{"compound": "Na2CdSnS4", "space_group": "I-4", "method": "HSEsol", "calculated minimum direct energy gap [eV]": 3.00, "calculated Eg (with SOC) [eV]": 3.00, "D_calc [g/cc]": 3.22, "ΔE vs. competing phases [meV/atom]": 27}
{"compound": "alpha-BiTaO4", "method": "HSE06", "calculated minimum direct energy gap [eV]": 4.50, "experiment": "BiTaO4 (P-1): band gap 2.77 eV (powder, UV-visible diffuse reflectance)"}
{"compound": "KLiP2O6", "space_group": "#15", "method": "HSE06", "calculated minimum direct energy gap [eV]": 7.31}
{"compound": "Hg2ZnS3", "space_group": "#9", "method": "HSE06", "calculated minimum direct energy gap [eV]": 1.16, "D_calc [g/cc]": 6.57, "ΔE vs. competing phases [meV/atom]": 9}